Simulation summary

Task: estimate the WC result for the scandium aluminum nitride Sc2AlN3 (space group I4/mmm) (biaxial ε_∥ = -2.4%, (110) plane) (remark: doubtful: the gap is so narrow that the bands may be crossed or inverted).
Answer: theoretical direct gap E_g,dir 0.239 eV

Task: estimate the HSE06@PBE result for GeSi4C5 (space group I-4) (with the lattice vectors of SnSi4C5).
Answer: theoretical direct gap E_g,dir 2.988 eV

Q: What does HSE03 give for a sheet of Ge2SSe?
A: The theoretical direct gap E_g,dir is 1.861 eV.

Q: What does DFT-LDA give for the gallium aluminum oxide Ga3AlO6 (space group R3)?
A: The theoretical direct gap E_g,dir is 3.112 eV.
As measured, Al0.5Ga1.5O3 (alloy, monoclinic beta, C2/m) has a band gap of 5.15 eV (film, XPS energy loss onset).

Task: estimate the DFT (PBE) result for Zn2GeSiN4 (space group Pc) (+2% [001] uniaxial strain, lateral dimensions fixed).
Answer: theoretical direct gap E_g,dir 2.668 eV

Task: estimate the DFT (PBEsol) result for the indium gallium aluminum arsenide In2Ga3AlAs6 (space group P1) (biaxial ε_∥ = +2.4%, (001) plane) (remark: doubtful: it relaxed to a cell whose proportions differ from the given one's by over 8%).
Answer: theoretical direct gap E_g,dir 0.045 eV

Q: What does hybrid DFT (HSE06) give for the hafnium zirconium titanium sulfide HfZr2TiS8 (space group P-42m)?
A: The theoretical direct gap E_g,dir is 1.584 eV.

Q: What does r2SCAN+D4 give for AlBAs2 (space group R3m) (with the lattice vectors of GaBAs2)?
A: The theoretical direct gap E_g,dir is 0.922 eV.